Crystal & Space group & Case & Functional & Remark & Result & experiment \\
\hline
Au2Al3 & P-3m1 & - & r2SCAN & - & volume 17.6 Å³/atom & - \\
NaLa$_{5}$Mg$_{4}$W$_{4}$O$_{24}$ & Cm & - & HSE06 & - & formation energy -2.85 eV/atom & - \\
Cu$_{2}$MoO$_{5}$ & C2/m & - & HSE06 & - & computed least direct gap 3.23 eV; computed band gap with spin-orbit coupling 3.10 eV & - \\
Sn$_{2}$P$_{2}$Se$_{6}$ & Pc & - & strained cells' stresses (r2SCAN+rVV10) & - & longitudinal modulus, as AMSET was given it 40 GPa & - \\
Rb$_{2}$Ti$_{6}$O$_{13}$ & C2/m & - & r2SCANh & - & static dielectric constant 34.2 & - \\
ZnCo$_{2}$S$_{4}$ & Fd$\bar{3}$m & - & TASK & - & computed excess of the least direct gap over the band gap in TASK 0.14 eV & - \\
InSbSe & Pm & - & r2SCAN & - & net magnetic moment 0.00 μB/atom & - \\
AlGeTe$_{3}$ & R$\bar{3}$ & - & r2SCAN & - & formation energy -0.31 eV/atom & - \\
Y3Te2Se2 & C2/m & (201) surface & r2SCAN+rVV10 & - & work function 3.81 eV & - \\
CdZn$_{3}$S$_{4}$ & I$\bar{4}$2m & - & HSE06 & - & computed band gap 2.89 eV & Cd0.25Zn0.75S (alloy, P63mc): band gap 3.2 eV (film, optical absorption) \\
CaHfNi$_{2}$ & Fm$\bar{3}$m & - & Meep, on r2SCAN & - & wire-grid extinction ratio at 365 nm 25.4 dB; wire-grid transmittance at 365 nm 65 % & - \\
matlockite-type SrBrF & P4/nmm & - & G₀W₀@r2SCAN (with r2SCAN's spin-orbit coupling added) & - & computed least direct gap by G0W0 with spin-orbit coupling 7.84 eV; computed excess of the least direct gap over the band gap by G0W0 with spin-orbit coupling 0.00 eV & - \\
AlMoO3 & P21/m & - & HSE06 & without scattering by spins & lattice thermal conductivity along a at 300 K by the Boltzmann equation in HSE06 17.81 W/(m K); lattice thermal conductivity along b at 300 K by the Boltzmann equation in HSE06 32.37 W/(m K); lattice thermal conductivity along c at 300 K by the Boltzmann equation in HSE06 14.04 W/(m K); mean lattice thermal conductivity with one isotope of each element at 300 K by the Boltzmann equation in HSE06 22.38 W/(m K); lattice thermal conductivity in its best direction at 300 K by the Boltzmann equation in HSE06 32.37 W/(m K) & - \\
CaAl$_{12}$O$_{19}$ & P6$_{3}$/mmc & - & r2SCAN+rVV10 & - & density 3.81 g/cm³; energy above competing phases 5 meV/atom; cohesive energy 6.53 eV/atom & density 3.79 g/cm³ (hibonite, magnetoplumbite type, theoretical density) \\
Mg$_{2}$Al$_{2}$Se$_{4}$S & P$\bar{3}$m1 & - & vdW-DF3-opt2 & - & density 3.69 g/cm³; energy above competing phases 34 meV/atom & - \\
MgZn$_{2}$Te$_{3}$ & Cmc2$_{1}$ & - & r2SCAN & - & formation energy -0.72 eV/atom & - \\